* WSnS3Te (P3m1): DFT (LDA) density of states within about 0.2 eV of the Fermi level 0.150 states/eV per atom
* rhombohedral ordered Hg3Sb1.5As0.5 (R-3m), in the unit cell of Cd6Sb3As: r²SCAN+rVV10 (remark: doubtful) density of states within about 0.2 eV of the Fermi level 0.397 states/eV per atom
* trigonal NbCo2Cu (P3m1): DFT-PBE (remark: doubtful: it includes the strain energy of another functional's geometry) energy of formation 0.23 eV/atom
* tetragonal Al3PAs2 (I-4m2): DFT-PBE (remark: doubtful) mean electron mass 0.33 m_e
* Si2CGe (R3m): DFT-PBEsol volume 14.8 Å³/atom
* orthorhombic TaRu3C4 (Cmmm): vdW-DF-cx density of states within about 0.2 eV of the Fermi level 0.637 states/eV per atom
* hexagonal RbAlSiO4 (P6_3), uniaxial [11-20] strain of +1.5%: DFT-PBE volume 15.8 Å³/atom
* In (I4/mmm), -1.5% biaxial strain in the (001) plane: DFT-PBE density 6.914 g/cm³, mean distance to the nearest neighbour 3.390 Å; vs observed: unstrained In (face-centred tetragonal, I4/mmm): density 7.31 g/cm³ (293 K)
* rhombohedral ordered Sn0.2Si0.8C (R3m), (0001) plane strained biaxially by +3%: PET-OMAD-S+D3(BJ) (machine-learned potential) volume 11.8 Å³/atom
* Li12Au4SO11 (Amm2), +0.75% uniaxial strain along [010]: DFT-PBEsol volume 11.1 Å³/atom
* trigonal YGaN2 (P3m1): DFT-PBEsol volume 14.6 Å³/atom
* cubic LaN (lanthanum mononitride) (Fm-3m), in the unit cell of InN: DFT-PBE calculated band gap 0.00 eV
* NaBaVO4 (P3m1): PBE+U largest spin moment on one atom 0.000 μB
* tetragonal Mg2HgZnO4 (P4/mmm), (100) plane strained biaxially by +0.5%: DFT (r2SCAN) lattice constant c 4.488 Å, density 6.991 g/cm³, mean distance to the nearest neighbour 2.225 Å, shortest distance from Mg to its first shell of neighbours 2.225 Å, longest distance from Mg to its first shell of neighbours 2.252 Å, strain normal to the (100) plane -0.695 %
* orthorhombic AgAlSeS (I2_12_12_1): PBEsol+D3 hole mass (harmonic mean over directions) 0.985 m_e
* rhombohedral InGaO3 (R-3), uniaxial [11-20] strain of -3%: DFT-PBE volume 11.5 Å³/atom; vs observed: unstrained InGaO3 (P63/mmc): volume 11.42 Å³/atom (diffraction)
* Mg6CdZnO8 (P4/mmm), -2% uniaxial strain along [001]: DFT-PBEsol energy relative to the unstrained cell 3.089 meV/atom, uniaxial stress, positive in tension -4.905 GPa
* tetragonal BaPbSn2O6 (P4/mmm), uniaxial [001] strain of +0.5%: WC calculated band gap 0.71 eV
* trigonal TiSnS4 (P-3m1), (0001) plane strained biaxially by -1.6%: DFT (LDA) (remark: without LO-TO splitting) top optical phonon 385 cm-1
* LiNbO3-type TiFeO3, uniaxial [0001] strain of +0.8%: PET-OMat-S (machine-learned potential) volume 10.9 Å³/atom; vs observed: unstrained TiFeO3 (R-3): volume 10.53 Å³/atom (diffraction)
* La2YAl3O9 (Cmmm), +0.8% biaxial strain in the (001) plane: optB88-vdW hole mass (harmonic mean over directions) 0.867 m_e
* ε-dititanium nitride, (001) plane strained biaxially by +1%: DFT-PBE volume 12.6 Å³/atom; vs observed: unstrained Ti2N (P42/mnm): volume 12.37 Å³/atom (diffraction)
* cubic InCuPtSn (F-43m): SevenNet-l3i5 (machine-learned potential) volume 18.4 Å³/atom
* LaYNi2O6 (Pmc21): PBE+U net moment 0.20 μB/atom